W4ReMo3Sn4 in Amm2 was studied in HSE, where its enthalpy of formation equals 0.0 eV/atom. Within DFT-LDA, MoCl6 in P-31m is found to have a calculated Eg^dir of 1.123 eV. SrCuSeF in P4/nmm (-0.75% biaxial strain in the (001) plane) was studied in GGA-PBEsol, where its median optical excitation energy equals 5.155 eV, its elastic strain energy equals 0.795 meV/atom and its average in-plane stress (tensile positive) equals -0.804 GPa. FeMnSe3 in P21/m was studied in DFT-LDA, where its net magnetic moment μ equals 0.7 μB per atom. Ni11Si5 in Pm-3m was studied in r²SCAN, where its average DOS within approximately ±0.4 eV of the Fermi level equals 0.560 states/eV per atom, its C11 equals 228.3 GPa, its C12 equals 228.6 GPa and its C44 equals 131.1 GPa. Within r2SCAN+rVV10, C18H8B2N4O4 in P-1 (at 3 GPa) (remark: doubtful) is found to have a hole effective mass (harmonic mean over directions) of 0.865 mₑ. Within BEEF-vdW, TiCo in Pm-3m (+1% biaxial strain in the (110) plane) is found to have a volume of 13 Å³ per atom. Within r²SCAN, wurtzite ZnTe (-1% uniaxial strain along [11-20]) is found to have a volume of 28 Å³ per atom. Experimentally, unstrained ZnTe (P63mc) has a volume of 27.59 Å³/atom (diffraction). Within BEEF-vdW, MnFe9CoPt in I4/mmm (I4/mmm order with 100% unlike pairs) is found to have an average DOS within approximately ±0.4 eV of the Fermi level of 0.861 states/eV per atom, a degree of spin polarisation around EF of -12.12 % and a maximum local spin moment of 2.698 μB. ScAl6GaN8 in P3m1 was studied in HSE, where its enthalpy of formation equals -1.4 eV/atom. Within r²SCAN, ordered InP0.5As0.5 in P-3m1 (P-3m1 order with 12% unlike pairs) is found to have an average DOS within approximately ±0.4 eV of the Fermi level of 0.330 states/eV per atom. Within HSE, ordered Sc3Te0.5Se0.5 in Amm2 (+1% biaxial strain in the (001) plane) is found to have an elastic strain energy of 2.295 meV/atom and an average in-plane stress (tensile positive) of 1.487 GPa. PdGeSi in P4/nmm was studied in MACE-MPA-0 (machine-learned potential), where its C44 equals 6.37 GPa, its VRH Poisson's ratio equals 0.436, its longitudinal sound velocity vl (polycrystalline) equals 3.767 km s⁻¹, its transverse acoustic velocity vT in polycrystalline form equals 1.265 km s⁻¹ and its θD from the mean sound velocity equals 167.6 K. Within HSE, Sr6Pt2Au in P-31m (+2.4% biaxial strain in the (0001) plane) is found to have an average DOS within approximately ±0.2 eV of the Fermi level of 0.434 states/eV per atom. Nb5Se3S in Cm was studied in optPBE-vdW, where its volume equals 19 Å³ per atom. Within DFT-LDA, SeO3 in Cmcm (remark: doubtful: it relaxed to a cell whose proportions differ from the given one's by over 8%) is found to have a hole effective mass (harmonic mean over directions) of 1.928 mₑ.